Simulation summary

With MACE-MPA-0 (machine-learned potential), we obtain for a neutral Te vacancy in wurtzite MgTe in P63mc (36-atom cell, Mg-rich) a defect formation energy of 1.93 eV.
With r²SCAN, we obtain for ordered Sr3Al0.5Ga0.5N3 in P-6, #174 a bulk modulus K of 65 GPa.
With PBE+D3(BJ), we obtain for ordered WSe0.5Te1.5 in Pm, #6 a unit-cell edge length a of 6.175 Å, a b-axis lattice constant of 3.419 Å, a c lattice constant of 13.52 Å, a crystallographic density D_x of 9.650 g/cm3, a mean nearest-neighbour distance of 2.672 Å and a β (conventional cell) of 90.58 °.
With GGA-PBE, we obtain for CoNiGeSi(001) surface in P2_1/m, #11 (5.9 Å thick film) a computed energy gap of 0.00 eV.
With PET-MAD-S 1.6 (machine-learned potential), we obtain for the (101) surface of Pt-Cu-Al compound PtCuAl4 in P4/mmm, #123 (10.1 Å thick film) a surface energy of 1.23 J m-2.
With r2SCAN+D3(BJ), we obtain for the (100) surface of strontium hafnium tin oxide Sr2HfSnO6 in I4/m, #87 (8.5 Å thick film) a computed energy gap of 3.11 eV.
Calculations on FeNiB2 in Pmn21 with DFT-LDA (remark: doubtful) yield an electronic density of states near the Fermi level (within about 0.2 eV) of 0.451 states/eV per atom.
With GGA-PBEsol, we obtain for the titanium oxide TiO2 in Pnma, #62 a cell volume per atom of 16.5 Å3/atom. When TiO2 (P42/mnm) is measured, the volume is 10.38 Å³/atom (diffraction).
Calculations on a (101)-oriented film of Bi2O2Te (slab thickness of about 8 Å, indexed in the ordered cell, Bi atoms nearest the surface replaced with As) with GGA-PBEsol yield a computed energy gap of 0.74 eV.
Calculations on the (010) surface of Fe-Co-Pt compound FeCo2Pt3 in C2/m, #12 (3.8 Å thick film) with WC (remark: doubtful: it includes the strain energy of another functional's geometry) yield a surface energy of 2.67 J m-2.
With GGA-PBE, we obtain for BaPb3Ti4O12 in I4mm a heat of formation of -2.53 eV/atom.
With GGA-PBEsol, we obtain for the scandium zinc aluminum oxide ScZnAlO4 in Imma, #74 (remark: doubtful: it includes the strain energy of another functional's geometry) a heat of formation of -2.78 eV/atom.